DFT results

Formula	Symmetry	Functional	Remark	Result	measured
RbSmGeSe4	P212121	r2SCAN+rVV10	4f levels left out	computed lowest direct bandgap 2.02 eV	band gap 2.2 eV
orthorhombic BaCl5Pd	Immm	DFT-HSE06	-	computed lowest direct bandgap 1.12 eV	-
double perovskite HoO6Sr2Ta	-	DFT-HSE06	4f levels left out	computed lowest direct bandgap 5.55 eV; computed band gap in the presence of spin-orbit coupling 5.40 eV; computed lowest direct energy gap with spin–orbit effects 5.45 eV	-
Ba2DyNpO6	C2/m	DFT-HSE06	4f levels left out	computed lowest direct bandgap 3.09 eV	-
Rb3Cd2PdF9	P-3m1	DFT-HSE06	-	computed lowest direct bandgap 3.74 eV	-
orthorhombic LaP3Si	Pna21	DFT-HSE06	-	computed lowest direct bandgap 1.14 eV; computed band gap in the presence of spin-orbit coupling 1.11 eV	-
monoclinic C10H22Cl4Cu2N2	P21/c	r2SCAN+rVV10	-	computed lowest direct bandgap 3.11 eV	-
monoclinic MgWO4 (magnesium tungstate)	C2/c	DFT-HSE06	-	computed lowest direct bandgap 5.27 eV; computed band gap in the presence of spin-orbit coupling 5.14 eV; computed lowest direct energy gap with spin–orbit effects 5.26 eV	MgWO4 (P2/c): optical gap 4.17 eV (at an unstated temperature, by ultraviolet–visible spectroscopy, on a sample made by solid-state reaction); MgWO4 (wolframite, P2/c): band gap 4.06 eV (direct, optical absorption)